Computed values

Compound	Symmetry	Theory	Theoretical min. direct gap [eV]	expt.
calcium molybdate	I41/amd, tetragonal	hybrid DFT (HSE06)	5.28	CaMoO4 (tetragonal scheelite, I41/a): band gap = 4.5 eV (single crystal, optical absorption)